Calculated properties

Eu₂CrMnSb₄ (space group Imm2, orthorhombic) | PET-OMat-S (machine-learned potential) | heat of formation -0.45 eV/atom
Co2CrGa (space group Fm-3m) | DFT-LDA | electronic density of states near the Fermi level (within about 0.2 eV) 1.092 states/eV per atom | mean Fermi velocity ⟨v_F⟩ 1.203 10⁵ m/s | spin polarisation of the electronic states near the Fermi level 94.09 % | largest atomic spin magnetic moment 1.621 Bohr magnetons
ScTaZnAs (space group Pmmn, orthorhombic) | GGA-PBEsol | electronic density of states near the Fermi level (within about 0.2 eV) 0.440 states/eV per atom
Hf₃N₂O₃ (space group Cmcm, orthorhombic), [100] axis strained uniaxially by -0.75% | r2SCAN meta-GGA | volume 13.9 Å³/atom
CaO, two-dimensional structure | GGA-PBE | ionization energy 3.82 eV
Pb3Ge7 (space group R3m), on the lattice of Sn3Ge7 | GGA-PBEsol | electronic density of states near the Fermi level (within about 0.2 eV) 0.137 states/eV per atom
PbZnSeTe (space group P3m1, trigonal) | GGA-PBEsol (remark: without LO-TO splitting) | highest optical phonon frequency at Γ 204 1/cm
zircon-type ZrSiO₄, under biaxial strain of +0.75% in the (001) plane | rigid-ion Morse (force field) | total energy per atom referenced to zero strain 2.090 meV atom⁻¹ | average in-plane stress (tensile positive) 4.031 GPa
CrPS₄, two-dimensional structure, +1% in-plane biaxial strain | GGA-PBE | ionization energy 5.85 eV
PtPd₂Cd (space group C2/m, monoclinic), under biaxial strain of +2.25% in the (100) plane | GGA-PBEsol | cell parameter a 9.024 Å | lattice parameter b 2.897 Å | lattice parameter c 4.988 Å | ρ_calc 13.49 g/cm^3 | average nearest-neighbor distance 2.754 Å | distance from platinum to the closest atom in its first coordination shell 2.744 Å
diamond cubic Si | GGA-PBEsol | Poisson's ratio (Voigt–Reuss–Hill average) 0.232 | empirical Vickers hardness estimate 9.244 GPa | longitudinal wave velocity of the polycrystalline aggregate 8.697 km s⁻¹ | speed of sound (shear waves, polycrystal) 5.140 km s⁻¹ | θ_D from the mean sound velocity 623.3 K; vs measured: Poisson's ratio 0.22 (polycrystal, polysilicon), Vickers hardness 12 GPa, longitudinal speed of sound 8.95 km/s (298 K, isotropic average from elastic moduli), transverse speed of sound 5.39 km/s (single crystal), Debye temperature 650 K (diamond, 0 K)
orthorhombic MoO₃, +3.6% shear deformation between [010] and [100] | PBE0@PBE | calculated lowest direct band-gap energy E_dir 4.949 eV; vs measured: MoO3 (orthorhombic alpha-MoO3, Pnma): smallest direct gap 3.2 eV (nanostructure, diffuse reflectance spectroscopy)